DFT results

Formula	Symmetry	System	Method	Remark	Calculated E_g [eV]	measured
Au3O4Sb	#218	-	DFT-HSE06	-	0.0	-
Fe2NiPtSn4V4	#82	-	DFT (LDA)	-	0.3	-
N	#167	-	optPBE-vdW	doubtful: the pseudopotential, basis or grid may have caused an error	7.0	N2 (Pa-3): optical gap = 8.5 eV (film, 6 K, VUV absorption)
Co2NiSi2	#160	-	DFT-r2SCAN	-	0.0	-
GeNb2Sn3	#43	uniaxial [001] strain of +2.4%	DFT-PBEsol	-	0.0	-
V2MoTe6	C2/m	+0.75% uniaxial strain along [100]	HSE06+D3(BJ)	-	0.0	-
C4H8N2O3	#4	external pressure of 3 GPa	DSH	-	8.4	C4H8N2O3 (P21) at ambient pressure: optical gap = 4.95 eV (powder, 300 K, optical absorption onset)
C7H7BrN2S	#2	-	optPBE-vdW	-	3.1	-
InGa6As7	R3m	-1.6% biaxial strain in the (0001) plane	GW (G₀W₀@r²SCAN)	-	1.2	-
Ba2LaRuO6	R-3	-1.6% uniaxial strain along [1-100]	DFT-HSE06	-	2.2	-
C18H12Br4	P-1	at 2 GPa	r²SCAN+D4	-	1.3	-
Ga2HfMgO6	#146	uniaxial [0001] strain of -1.5%	DFT-HSE06	-	5.6	-
Au4CoCu3	#47	-	HISS	doubtful: it relaxed to a cell whose proportions differ from the given one's by over 8%	0.0	-
Fe6IrPtTi8	#139	-1% (110) biaxial strain	DFT-HSE06	-	0.0	-
AgLa2OP2	#12	-	BLYP	-	0.2	-
FeNd3Sn	#221	-	MVS	doubtful	0.0	-